| Crystal | Space group | Case | lab value | Theory | Remark | Result |
|---|---|---|---|---|---|---|
| ReHfSi | P-62m, hexagonal | at the lattice parameters of TaReSi | - | LDA | - | DOS near EF (about ±0.2 eV) 0.256 states/eV per atom |
| Ti4CoNi7 | P2/m | - | - | r2SCAN | - | average bond length from Co to its 6 closest atoms 2.351 Å; average bond length from Ni to its 6 closest atoms 2.346 Å |
| ordered ZnS0.25Se0.5Te0.25 | Pmm2, orthorhombic | - | - | PBEsol | - | volume 23 A^3/atom |
| PdSrSb | P-6m2, hexagonal | uniaxially strained by +2% along [1-100] | - | LAK | - | DOS near EF (about ±0.2 eV) 0.515 states/eV per atom; average electron speed at the Fermi level 5.934 10⁵ m/s; ΔE vs. the undeformed cell 2.884 meV/atom; uniaxial tensile stress (negative in compression) 1.692 GPa |
| Cs2RbSbF6 | R3 | - | - | PBEsol | - | one-third of the trace of the high-frequency dielectric tensor 2.466; direction-averaged n(0) 1.570; birefringence Δn (ne − no) -0.017 |
| YAgAu2 | P4/mmm | on the lattice of YRhAu2 | - | WC+SOC | - | DOS near EF (about ±0.2 eV) 0.630 states/eV per atom; average electron speed at the Fermi level 5.120 10⁵ m/s |
| TiS3 | Cmcm | +0.75% biaxial strain in the (010) plane | - | r2SCAN+D3(BJ) | - | longest center-to-vertex distance in the S coordination polyhedron 2.658 Å; out-of-plane strain normal to (010) -0.304 % |
| MnCu2Al Heusler alloy | Fm-3m | - | saturation moment per atom = 1.03 μB (L21, spontaneous magnetisation at 4.2 or 5 K) | vdW-DF-C09 | - | magnetization M 0.8 μB/atom |
| Cu7Si | Fm-3m, cubic | uniaxial ε_[110] = +1%, ε⊥ = 0 | - | PET-OMAD-S (machine-learned potential) | without LO-TO splitting | highest phonon wavenumber at q = 0 (without LO–TO splitting) 274 1/cm |
| AgNbHf | P4/nmm, tetragonal | - | - | MACE-MPA-0 (machine-learned potential) | - | K0 122 GPa |
| ZnNiPtHf | Imm2, orthorhombic | - | - | r2SCAN | - | DOS near EF (about ±0.4 eV) 0.559 states/eV per atom |
| SnGeSi | P-1, triclinic | - | - | PBEsol | - | calculated E_gap 0.0 eV |
| In2PdY3 | P-3m1, trigonal | - | - | PET-OMAD-S (machine-learned potential) | - | volume 24 A^3/atom |
| MgBaAsH | P4/nmm, tetragonal | - | - | PET-MAD-S 1.6 (machine-learned potential) | without LO-TO splitting | highest phonon wavenumber at q = 0 (without LO–TO splitting) 825 1/cm |
| PdAu2Ga | Fmmm | - | - | LDA | doubtful: it includes the strain energy of another functional's geometry | heat of formation -0.3 eV per atom |
| PdPtF6 | R-3 | - | volume = 13.11 Å³/atom (diffraction) | PET-MAD-S 1.6 (machine-learned potential) | - | volume 14 A^3/atom |